DFT results

Formula & Space group & System & Method & Remark & Result & experiment \\
\hline
sodium arsenide & P6_3/mmc, hexagonal & - & r²SCAN & - & density 2.42 g/cm³; energy above competing phases -243 meV/atom; cohesive energy 2.08 eV/atom & density 2.328 g/cm³ (hexagonal) \\
palladium diselenide & C2/c, monoclinic & - & r2SCAN+rVV10 & - & energy of formation -0.33 eV per atom & - \\
α-copper(I) tetrachloroaluminate & - & - & HSE06 & - & calculated least direct gap 4.63 eV & optical gap 4.3 eV (powder, diffuse reflectance edge) \\
Br1 Cd1 I1 & C2/m, monoclinic & - & HSE06 & - & calculated band gap 3.44 eV & - \\
2H-gallium(III) arsenide & - & - & HSE06, of the electrons alone, at long wavelengths & - & birefringence 0.054; refractive index 3.240 & GaAs (F-43m): refractive index 3.37 (near infrared) \\
Ca1 K1 P2 Pt2 & Imm2, orthorhombic & - & r²SCAN & - & density 7.14 g/cm³; cohesive energy 4.38 eV/atom; states at Fermi level 0.50 per eV per atom & - \\
Hf1 Ni1 P8 & P-31c, trigonal & - & a learned potential, on a structure that the potential relaxed and DFT didn't & - & volume by a learned potential, on a structure that it relaxed and DFT didn't 15.86 Å³ per atom; formation energy by a learned potential, on a structure that it relaxed and DFT didn't -0.429 eV per atom; energy above rivals by a learned potential, on a structure that it relaxed and DFT didn't 20 meV per atom & - \\
Hg3 Pd2 Pt1 Ra3 & P-62m, hexagonal & - & r²SCAN & - & energy of formation -0.53 eV per atom & - \\
rock-salt CsH & Fm-3m & - & r²SCAN & - & electronic permittivity by r2SCAN 2.93 & - \\
F7 Y1 Zr1 & P2_1/m, monoclinic & - & HSE06 & - & calculated least direct gap 8.36 eV & - \\
Be1 Nb3 Sn2 Ta3 & P-62m, hexagonal & - & r²SCAN & - & energy of formation -0.17 eV per atom & - \\
Al1 Be1 F6 Na1 & P-31c, trigonal & - & r²SCAN & - & net moment 0.00 μB per atom & - \\
Cd4 Pd1 Pr1 & Cmmm, orthorhombic & - & r²SCAN & - & energy of formation -0.37 eV per atom & - \\
Mg1 N2 Zn2 & P-3m1, trigonal & - & r²SCAN & - & mean mass of the heavier carrier 1.10 mₑ & - \\
CsSbF6 & R-3 & gap: HSE06, wavelength: 589, thickness: 500 & an independent-particle absorption spectrum (r2SCAN, shifted to HSE06's gap) & on HSE06's gap & absorption coefficient at 589 nm 0.00 per μm; limiting solar efficiency of a film 500 nm thick 0.0 %; refractive index at 589 nm 1.45; birefringence at 589 nm 0.008; Abbe number 89.5 & refractive index 1.4 (powder, at 589 nm, in the basal plane, grain immersion in white light) \\
Be2 I7 Li3 & C2/m, monoclinic & - & r2SCAN+rVV10 & - & calculated band gap 4.11 eV & - \\
Sb1 Sn1 Te1 & P-3m1, trigonal & - & HSE06 with spin-orbit coupling & - & band gap by HSE06 with spin-orbit coupling 0.03 eV; inversion energy by HSE06 (negative if inverted) -0.79 eV & - \\
silver(I) selenide & P4/nmm, tetragonal & - & HSE06 & - & energy of formation -0.18 eV per atom & Ag2Se (P212121): formation enthalpy -37.67 kJ/mol \\
Bi2 Ga1 O8 Re1 & Pm, monoclinic & - & r²SCAN & - & energy above competing phases 33 meV/atom & - \\
Al1 Ga1 Ru1 & P4/mmm, tetragonal & - & r2SCAN+rVV10 & - & net moment 0.00 μB per atom & - \\
Al1 Nb1 O6 Pb1 Sr1 & F-43m, cubic & - & r²SCAN & - & density 7.10 g/cm³; cohesive energy 5.99 eV/atom & - \\
CsCl-type YbRu & - & - & r²SCAN & - & largest atomic moment 0.64 μB; magnetisation 0.00 T; size of the spin polarisation at Fermi level 0.0 %; lead of parallel spins over the best other order -11 meV per magnetic atom & - \\
Li2SrCu2As2 & R-3m & - & r²SCAN & - & density 5.04 g/cm³; cohesive energy 3.40 eV/atom; states at Fermi level 0.108 per eV per atom & - \\
Nd3TaO7 & C2221 & temperature: 300 & r²SCAN & - & lattice thermal conductivity in its best direction at 300 K by the Boltzmann equation in r2SCAN 4.21 W/(m K); mean lattice thermal conductivity with one isotope of each element at 300 K by the Boltzmann equation in r2SCAN 2.99 W/(m K); share of the heat-carrying phonons' scattering that is by four-phonon collisions at 300 K by the Boltzmann equation in r2SCAN 16 %; free path beyond which half of the heat is carried at 300 K by the Boltzmann equation in r2SCAN 35.8 nm; lattice thermal conductivity along a at 300 K by the Boltzmann equation in r2SCAN 2.64 W/(m K); lattice thermal conductivity along b at 300 K by the Boltzmann equation in r2SCAN 2.08 W/(m K) & - \\